Computed values

compound & symmetry & system & experimental value & method & result \\
\hline
beta-tridymite SiO2 & P63/mmc & -3% biaxial strain in the (11-20) plane & - & PET-OMAD-S (machine-learned potential) & energy relative to the unstrained cell 20.75 meV/atom; mean in-plane stress, positive in tension -6.339 GPa \\
tetragonal Fe3 Pr4 Sb8 & I$\bar{4}$2m & - & - & GGA-PBE & volume 25.9 Å³ per atom \\
orthorhombic NiSi & Pnma & -0.5% biaxial strain parallel to (100) & unstrained NiSi (Pnma): volume = 12.09 Å³/atom (diffraction) & LDA & volume 11.5 Å³ per atom \\
orthorhombic Ge1 O3 Sn1 & Amm2 & 2.5 GPa & - & HSEsol & calculated band gap 2.45 eV \\
trigonal Al1 B1 N2 & P3m1 & - & - & HSEsol & calculated band gap 2.85 eV \\
rhombohedral Hf1 O6 Pb2 Zr1 & R3m & uniaxial strain ε = +0.8% along [0001] & - & WC & mean electron effective mass 0.35 electron masses \\
hexagonal Er1 Li1 Ta1 & P6$_3$/mmc & - & - & GGA-PBE & volume 21.0 Å³ per atom \\
Mg3CrO4F & I4/mcm & - & - & PBE+U & lattice constant a 5.862 Å; lattice constant c 10.99 Å \\
monoclinic Hf6 N7 Zr1 & C2/m & +2.4% biaxial strain parallel to (001) & - & RPBE & calculated band gap 0.00 eV \\
BaCuP & P63/mmc & +1% uniaxial strain along [0001] & - & r²SCAN & calculated band gap 0.00 eV \\
monoclinic Bi1 Ni1 O6 Sr3 & C2/c & - & - & r²SCAN & net magnetic moment 0.09 μB per atom \\
rhombohedral In1 Na1 O2 & R$\bar{3}$m & +2.4% biaxial (0001) strain at constant perpendicular cell length & - & GLLB-SC & mean electron effective mass 0.37 electron masses \\